Computed values

| compound | space group | case | theory | theoretical smallest direct gap [eV] | experiment |
|---|---|---|---|---|---|
| AlBPSb | P3m1, #156 | at 6 GPa | PBE0 | 2.907 | - |
| rock-salt NaBr | Fm-3m, #225 | -1% uniaxial strain along [001] | WC | 4.060 | unstrained NaBr (NaCl structure, Fm-3m): band gap = 7.5 eV (approximate value) |
| zinc-blende BP | - | -4.5% biaxial strain in the (111) plane, other dimensions held | PBE0 | 4.436 | BP (F-43m): smallest direct gap = 4.25 eV (film, photo- and electroreflectance) |
| Cd2ZnTe3 | I-4m2 | - | PBE0@PBE | 2.316 | - |
| rock-salt SrTe | Fm-3m, #225 | at 2 GPa | HSE06 | 3.116 | SrTe (Fm-3m) at ambient pressure: smallest direct gap = 3.6 eV (optical spectroscopy) |
| InP | - | -1.5% uniaxial strain along [111] | PBEsol | 0.513 | unstrained InP (cubic (-43m), F-43m): band gap = 1.35 eV |
| tetragonal LaOCl | - | - | HSE06@PBE | 6.335 | - |
| rosiaite-type SrSb2O6 | - | - | PBE0@PBE | 5.672 | - |
| Hf2N2S | P-3m1, #164 | at 9 GPa | HSE06@PBE | 2.996 | - |
| InBN2 | P-4m2, #115 | -1% biaxial strain in the (001) plane | HSE06@PBE | 1.941 | - |
| HgAl2Te4 | I-4 | - | HSE06@PBE | 1.921 | - |
| α-CuGaO2 | - | +3.6% uniaxial strain along [0001] | MS2 | 1.780 | unstrained CuGaO2 (Pna21): band gap = 1.47 eV (powder, diffuse reflectance absorption edge) |